Calculated properties

| formula | space group | theory | result | measured |
|---|---|---|---|---|
| TiMoN | I41md | DFT (r2SCAN) | heat of formation -0.91 eV per atom | - |
| TaNb | P4/nmm | DFT (r2SCAN) | atomic volume 18.0 A^3/atom | - |
| IrCu | P-6m2 | DFT (r2SCAN) | c13 154.9 GPa; c33 384.6 GPa; c44 59.91 GPa; direction-averaged ωp 6.097 eV; ħω_p,ab 6.856 eV; ωp ∥ c 4.184 eV | - |
| CdHgSe2 | P-4m2 | DFT (PBEsol) | mass density 6.827 g cm⁻³; mean NN distance 2.645 angstrom; a-axis lattice constant 4.333 angstrom; lattice constant c 6.102 angstrom; mean Se-site bond distance (CN = 4) 2.650 angstrom | - |
| Cs2GeCl6 | Fm-3m | PET-MAD-S 1.6 (machine-learned potential) | atomic volume 30.6 A^3/atom | volume = 29.56 Å³/atom (diffraction) |
| antifluorite Li2Te | - | DFT (r2SCAN) | atomic volume 23.1 A^3/atom | volume = 22.93 Å³/atom (diffraction) |
| TiW7 | Im-3m | MACE-MPA-0 (machine-learned potential) | atomic volume 16.0 A^3/atom | - |
| GeSiC2 | R3m | DFT (PBEsol) | atomic volume 11.6 A^3/atom | - |
| Mg5Cd | P-62m | RPBE | K0 38 GPa | - |
| argutite (GeO2) | - | HSE06@PBE | theoretical direct band gap 3.406 eV | band gap = 4.68 eV (rutile, 10 K, optical absorption) |
| BaAu2S2 | I4/mmm | PET-OMat-S (machine-learned potential) | heat of formation -0.61 eV per atom | - |
| NbZr3N4 | P-6m2 | PET-OMAD-S (machine-learned potential) | atomic volume 11.4 A^3/atom | - |